DFT results

Calculations on K2AlCl4F (P4/mmm) with r2SCAN+rVV10 yield an energy above hull of 14 meV/atom, a cohesive energy of 3.91 eV/atom and a density of 2.30 g/cm³.
Calculations on BaAu2GaGe (P4/nmm) with r2SCAN yield a density of 9.78 g/cm³.
With r2SCAN, we obtain for the 119Sn Mössbauer resonance in In$_{2}$Sn (Fm$\bar{3}$m) an isomer shift against CaSnO3 or SnO2 (Sn) of 2.30 mm/s and a quadrupole splitting (Sn) of 0.00 mm/s.
With r2SCAN, we obtain for La$_{2}$Cu$_{5}$Ge$_{3}$ (Ibam) an electrons per atom (filled shells, Ge 4s) of 1.5, a band centre from the Fermi level (filled shells, Ge 4s) of -8.64 eV, an electrons per atom (filled shells, Ge 4p) of 3.3 and a band centre from the Fermi level (filled shells, Ge 4p) of -2.82 eV.
With r2SCAN+rVV10, we obtain for C$_{18}$H$_{20}$CuN$_{4}$O$_{6}$ (P$\bar{1}$) an electrons per atom (filled shells, N 2p) of 3.4, a band centre from the valence band top (filled shells, N 2p) of -4.79 eV, an electrons per atom (filled shells, H 1s) of 0.6, a band centre from the valence band top (filled shells, H 1s) of -5.86 eV, an electrons per atom (filled shells, Cu 3d) of 9.3 and a band centre from the valence band top (filled shells, Cu 3d) of -2.21 eV.
Calculations on Mn$_{2}$Pd$_{5}$Cu (I4/mmm) with r2SCAN yield a computed band gap of 0.0 eV.
Calculations on Ag$_{2}$CdGeTe$_{4}$ (I$\bar{4}$) with r2SCAN+rVV10 yield a distance to the next valence band of 0.00 eV.
Calculations on Nb6VPt (Pm-3) with r2SCAN yield a unscreened plasma energy of free electrons of 3.78 eV, a lowest plasmon of 21.06 eV, a plasmonic quality −ε1/ε2 at 633 nm of 0.25, a sunlight absorbed by an opaque piece of 32 %, a daylight through a 10 nm film of 13 % and a mean interband ε2 from 800 to 2500 nm of 67.
With r2SCAN, we obtain for Sc2CuIn (P4/mmm) a nearest neighbours (Sc–Cu) of 2.81 Å and a nearest neighbours (Sc–In) of 3.09 Å.
Calculations on Li$_{3}$MnTeO$_{6}$ (C2) with r2SCAN+U yield an energy above hull of 18 meV/atom, a density of 4.41 g/cm³ and a formation energy with spin-orbit coupling of -1.909 eV/atom.
Calculations on Pd$_{3}$InSb$_{2}$ (Cmcm) with r2SCAN yield an elastic constant (C11) of 149 GPa, an elastic constant (C12) of 102 GPa, an elastic constant (C13) of 98.4 GPa, an elastic constant (C22) of 141 GPa, an elastic constant (C23) of 97.4 GPa and an elastic constant (C33) of 151 GPa.
With r2SCAN, we obtain for TiMnRh$_{2}$ (Fm$\bar{3}$m) an elastic constant (C11) of 285 GPa, an elastic constant (C12) of 155 GPa and an elastic constant (C44) of 101 GPa.
With r2SCAN, we obtain for CoGeAs (P2$_{1}$/c) a log moment slope with log volume of 4.20 and a hydrostatic bulk modulus of 126 GPa.
With r2SCAN+rVV10, we obtain for UHBr6 (P-1) a volume of 31 Å³/atom.
Calculations on Na$_{2}$CePmS$_{4}$ (P2/m) with r2SCAN yield an effective density of valence states at 300 K of 1.4e+21 per cm³, a distance to the next valence band of its spin of 1.95 eV and a distance to the valence top of the other spin of 2.01 eV.
With r2SCAN+U, we obtain for Ca$_{2}$LaMoO$_{6}$ (P2$_{1}$/c) an other spins edge below the valence band top of 1.60 eV and an other spins edge above the conduction band bottom of 0.56 eV.
Calculations on Na$_{2}$AmS$_{3}$ (C2/m) with r2SCAN yield a sizes of spin moments (with spin-orbit coupling, Am) of 5.23 μB, a sizes of spin moments (with spin-orbit coupling, S) of 0.20 μB and a net spin moment (with spin-orbit coupling) of 4.86 μB per formula unit.
Calculations on NBrCl (P$\bar{1}$) with r2SCAN+rVV10 yield an energy above hull of 14 meV/atom, a cohesive energy of 2.62 eV/atom and a density of 2.72 g/cm³.
With r2SCAN+U+rVV10, we obtain for CsTlCoCl$_{4}$ (P2$_{1}$/m) a mean Bader charge (Cs) of 0.88 e, a mean Bader charge (Tl) of 0.75 e, a mean Bader charge (Co) of 1.19 e and a mean Bader charge (Cl) of -0.71 e.
Calculations on ZrMoZn$_{4}$ (F$\bar{4}$3m) with r2SCAN yield a volume of 15 Å³/atom.
Calculations on Y$_{2}$Au$_{4}$Zn$_{3}$In (P$\bar{4}$m2) with r2SCAN yield an absorption of a small sphere in water (400 to 700 nm) of 28 μm²/μm³ and an absorption of a small sphere in water (700 to 1350 nm) of 3.4 μm²/μm³.
With r2SCAN, we obtain for CaScAsO (Pmma) (remark: elastically unstable) an elastic constant (C11) of 170 GPa, an elastic constant (C12) of 24.2 GPa, an elastic constant (C13) of 30.1 GPa, an elastic constant (C22) of 121 GPa, an elastic constant (C23) of 60.7 GPa and an elastic constant (C33) of 106 GPa.
With r2SCAN, we obtain for Ba6AgAu2N (R3) a plasma frequency of 1.19 eV, a rms Fermi velocity of 1.86 ×10⁵ m/s, a resistivity times mean free path of 69.4 ×10⁻¹⁶ Ω m², a lowest plasma frequency of 1.08 eV, a highest plasma frequency of 1.40 eV and a resistivity times mean free path along best axis of 53.7 ×10⁻¹⁶ Ω m².
Calculations on tetragonal Sr$_{2}$NiMoO$_{6}$ with HSE06 yield a computed band gap of 3.5 eV. When Sr2NiMoO6 (I4/m) is measured, the band gap is 2.1 eV (nanostructure, optical absorption).